Computed values

[r2SCAN+D3(BJ)] cubic Kr (space group Im-3m): volume = 47.4 Å³ per atom
[PBEsol] cubic CoIrAl intermetallic (space group F-43m), spins parallel: volume = 15.4 Å³ per atom
[rVV10] triclinic C12H4I4O2S4 (space group P-1), at 3 GPa: volume = 14.8 Å³ per atom; vs experimental value: C12H4I4O2S4 (P-1) at ambient pressure: volume = 17.76 Å³/atom (300 K, diffraction)
[LDA] triclinic C4H8N10O8 (space group P-1): volume = 9.0 Å³ per atom; vs experimental value: volume = 9.79 Å³/atom (296 K, diffraction)
[r²SCAN] monoclinic CaCd2MgSc8Zn4 (space group P2/m): volume = 21.3 Å³ per atom
[OFR2] tetragonal CoNi2Al3 intermetallic (space group P4/mmm): volume = 11.5 Å³ per atom
[PET-OMat-S (machine-learned potential)] tetragonal Cs2F2I4Mn (space group I4/mmm): volume = 40.2 Å³ per atom
[PBEsol] MoRuCoAl9 (space group R3): volume = 14.4 Å³ per atom
[PBEsol] Cs3RbSn4Bi4 (space group Cm): volume = 41.7 Å³ per atom
[r2SCAN+SOC] trigonal titanium indium nitride Ti6In2N (space group P-3m1), at 4.5 GPa: volume = 15.7 Å³ per atom
[HSE06+D3] triclinic C8H6N2O2S4 (space group P-1), at 0.5 GPa: volume = 12.2 Å³ per atom; vs experimental value: C8H6N2O2S4 (P-1) at ambient pressure: volume = 12.81 Å³/atom (298 K, diffraction)
[PBEsol] monoclinic NbCo2 intermetallic (space group C2/m): volume = 12.3 Å³ per atom; vs experimental value: NbCo2 (Fd-3m): volume = 12.95 Å³/atom (diffraction)
[MACE-MPA-0 (machine-learned potential)] BaSrZr2O6 (space group Imm2): volume = 14.9 Å³ per atom
[r2SCAN+rVV10] tetragonal MgPb4Se2Te3 (space group I4mm): volume = 30.7 Å³ per atom
[r²SCAN] trigonal Nb10Sn7 intermetallic (space group P-31m): volume = 19.6 Å³ per atom
[HSE06] rhombohedral Ni3Au2Ga2 intermetallic (space group R-3m): volume = 14.0 Å³ per atom
[r²SCAN] tetragonal calcium tin oxide CaSnO3 (space group P4/mbm): volume = 12.6 Å³ per atom; vs experimental value: CaSnO3 (Pm-3m): volume = 10.97 Å³/atom (diffraction)
[PBEsol] V9O17 (space group P-1), +1.5% biaxial strain in the (001) plane: volume = 9.9 Å³ per atom; vs experimental value: unstrained V9O17 (P-1): volume = 9.96 Å³/atom (diffraction)
[MEAM (force field)] tetragonal Mn3CoNi4 intermetallic (space group P4/mmm), -1.5% biaxial strain in the (001) plane: volume = 11.4 Å³ per atom
[r²SCAN] HfZrZn2Ga4 (space group I4/mmm): volume = 16.3 Å³ per atom
[PBEsol] tetragonal Mn8Sn intermetallic (space group I4/mmm), +1% uniaxial strain along [001]: volume = 11.5 Å³ per atom
[PBEsol] hexagonal Mg2AgAl intermetallic (space group P63/mmc): volume = 19.0 Å³ per atom
[rev-vdW-DF2] trigonal In3SSe2 (space group P3m1): volume = 28.7 Å³ per atom
[MACE-MPA-0 (machine-learned potential)] tetragonal magnesium iron oxide MgFeO2 (space group P4/mmm): volume = 10.6 Å³ per atom
[vdW-DF3-opt2] In5Ga3As5Sb3 (space group R3m): volume = 29.2 Å³ per atom
[rVV10] triclinic C6H10BrNPbS2 (space group P-1): volume = 11.9 Å³ per atom
[MS-PBEl] PdNiIn4 (space group P4/mmm): volume = 20.7 Å³ per atom
[r²SCAN] Ru3CoAgAl4 (space group Fmm2), +3.6% biaxial strain in the (001) plane: volume = 14.3 Å³ per atom
[r2SCAN+rVV10] cyclohexasulfur (S): volume = 23.0 Å³ per atom; vs experimental value: volume = 24.10 Å³/atom (diffraction)
[SevenNet-0 (machine-learned potential)] α-O7P2Sn2: volume = 16.2 Å³ per atom; vs experimental value: O7P2Sn2 (P-1): volume = 15.01 Å³/atom (93 K, diffraction)
[r²SCAN] Au2InGa2 (space group P63/mmc): volume = 20.2 Å³ per atom
[r²SCAN] Sc2MnGeO6 (space group R3): volume = 11.1 Å³ per atom